First-principles data

Mo2Zn3O9 (space group P2_1/m) | r2SCANh | calculated E_gap: 4.24 eV
CaO3 (space group Aea2) | evGW0 | calculated E_gap: 6.59 eV
rock-salt PbSe (space group Fm-3m) | HSE06 with spin-orbit coupling | calculated E_gap: 0.15 eV; vs expt.: band gap 0.26 eV (295 K, optical absorption edge)
Ti4O3N (space group Pm-3m) | r²SCAN | calculated E_gap: 0.00 eV
Si(CN2)2 (silicon dicarbodiimide) (space group Pn-3m) | HSE06 | calculated E_gap: 5.56 eV
Ca2P2Se6 (space group P21/c) | DD-r2SCANH with spin-orbit coupling | calculated E_gap: 3.55 eV
Zr8C4N3 (space group P4_332) | r2SCAN+rVV10 | calculated E_gap: 0.00 eV
Zr3Ba8Sb4O24 (space group I4/mmm) | HSE06 | calculated E_gap: 5.23 eV